DFT results

r2SCAN predicts that ScAlO3 (I4/mcm) (on the lattice of YAlO3) has a calculated band gap of 2.85 eV. HSE06@PBE gives monoclinic SbAl$_5$PAs$_5$ (Cm) a calculated band gap of 0.58 eV. PBE+D3 predicts that trigonal In$_3$PAsSb (P3m1) has a calculated band gap of 0.00 eV. GW (G₀W₀@PBE) gives rhombohedral Li$_4$PCl (R$\bar{3}$m) ((0001) biaxial strain, ε = -4.5%) a calculated band gap of 1.76 eV. HSE06 gives tetragonal barium zirconium tin oxide Ba$_3$Zr$_2$SnO$_9$ (P4/mmm) a calculated band gap of 3.75 eV. PBEsol predicts that rhombohedral YAlPAs (R3m) (fixed InAlPAs cell) has a calculated band gap of 1.55 eV. r2SCAN predicts that cubic RbPbI3 (Pm-3m) (on the lattice of CsPbI3) has a calculated band gap of 1.73 eV. PBEsol gives tetragonal MgAl$_2$S$_2$Se$_2$ (I4$_1$md) ((001) biaxial strain, ε = +2.4%) a calculated band gap of 1.49 eV. HSE06@PBE predicts that GaAlO3 (R-3) has a calculated band gap of 5.87 eV. In the lab, GaAlO3 (alloy, R-3c) shows a band gap of 6.45 eV (film, XPS energy-loss onset). WC gives cubic cesium yttrium silver fluoride Cs$_2$YAgF$_6$ (Fm$\bar{3}$m) ((110) in-plane biaxial strain of +4.5%, no out-of-plane cell relaxation) a calculated band gap of 3.29 eV. PBE predicts that In4Al2P3Sb3 (P3m1) has a calculated band gap of 0.00 eV. PBE+D3(BJ) gives trigonal In$_8$Te$_2$Se$_3$S$_3$ (P3m1) (uniaxially strained by +1.6% along [1$\bar{1}$00], zero transverse strain) (remark: doubtful: the gap is so narrow that the bands may be crossed or inverted) a calculated band gap of 0.09 eV. HSE06@PBE gives cotunnite-type MgH$_2$ a calculated band gap of 2.90 eV. PBEsol predicts that trigonal intermetallic Ni$_2$CuAl (P3m1) has a calculated band gap of 0.00 eV. LDA predicts that monoclinic GaGeSiO$_6$ (P2) has a calculated band gap of 0.00 eV. PBE gives HgSiBi2 (P3m1) a calculated band gap of 0.00 eV.